orthorhombic MoReS2Te2 (No. 44)
functional: PBEsol
lattice parameter a: 6.951 Å
b: 7.231 Å
lattice parameter c: 10.19 Å
ρ: 7.803 g/cc
⟨dNN⟩: 2.483 Å
minimum first-shell distance around Mo: 2.340 Å

rhombohedral RbLaAsCl (No. 160)
functional: PBEsol
lattice parameter a: 4.432 Å
lattice parameter c: 23.12 Å
ρ: 4.240 g/cc
⟨dNN⟩: 3.085 Å
minimum first-shell distance around As: 2.890 Å
distance from As to its farthest first-shell neighbor: 2.890 Å

tetragonal TiWO5 (No. 107), at 8 GPa
functional: PBE
lattice parameter a: 5.142 Å
lattice parameter c: 8.855 Å
ρ: 4.422 g/cc
⟨dNN⟩: 1.833 Å
average distance from the Ti site to its 5 nearest neighbors: 1.861 Å

perovskite Mn2SbFeO6
functional: PBE+U
lattice parameter a: 5.309 Å
b: 5.453 Å
lattice parameter c: 9.347 Å
β angle of the conventional unit cell: 124.1 degrees
observed: a = 5.246, b = 5.399 Å (polycrystal, 295 K, powder X-ray diffraction, on the paper's own axes)